DFT results

According to hybrid DFT (HSE06), GaNbF6 [Fm-3m] has a ρ_calc of 2.435 g/cc, an average nearest-neighbor distance of 1.992 Å, a unit-cell edge length a of 9.104 Å and a mean bond length between the Ga site and its 6 nearest neighbours of 2.654 Å. At the hybrid DFT (HSE06) level, Ag1 Mg1 O2 [Cmmm] shows an electronic density of states near the Fermi level (within about 0.2 eV) of 0.158 states/eV per atom. According to DFT (PBEsol), VAu [P4/nmm] has a bulk elastic modulus of 193 GPa. At the HISS level, SiC [P3m1] (-1.5% uniaxial strain along [11-20]) shows a V/N of 10.0 Å³ per atom. Experimentally, unstrained SiC (R3m) has a volume of 10.33 Å³/atom (diffraction). According to DFT (r2SCAN), Ag1 Ca1 Ga1 La1 [F-43m] (at the lattice parameters of CaLaCuGa) (remark: without LO-TO splitting) has a top zone-centre optical mode of 183 cm^-1. According to LAK, La4Y2SnSiC2 [I4/mmm] (remark: doubtful: the cell and its end members may not have kept one structure) has an E_mix (ref. Y6SnSiC2 and La6SnSiC2, both Fm-3m) of 36.60 meV/atom. At the HSE12s level, C4 Nb1 V1 W2 [Cmmm] shows a theoretical band gap of 0.00 eV. At the HSEsol level, ordered Hf0.5Zr0.25Ti0.25O2 [Cmm2] shows a theoretical smallest direct gap of 4.367 eV.